{"formula": "Ga2TeSe", "sg": "P63mc, No. 186", "xc": "rev-vdW-DF2", "harmonic mean of the directional hole effective masses [m_e]": 0.191}
{"formula": "ε-indium(II) selenide", "case": "As incorporated on the Se sublattice (As_Se) (site 1 of 2), 6.25% As", "experimental value": "undoped InSe (P-6m2): band gap 1.31 eV (4 K, near-band-edge photoluminescence peak)", "xc": "PBE0", "remark": "doubtful: the run may have ended in a false, metastable or unconverged electronic or spin state", "calculated width of the largest electronic gap close to EF [eV]": 0.554, "calculated E_gap (HOMO-LUMO) [eV]": 0.000, "total spin magnetic moment of the cell [Bohr magnetons]": 0.500, "largest atomic spin magnetic moment [Bohr magnetons]": 0.113}
{"formula": "AlIr", "sg": "R-3m", "case": "(11-20) surface, 7.0 Å film", "xc": "DFT-LDA", "workfunction [eV]": 4.68}
{"formula": "chromium(III) oxide chloride", "sg": "Pmmn, No. 59", "case": "isolated sheet, 2 layers", "xc": "r²SCAN+rVV10", "ionization energy [eV]": 6.41}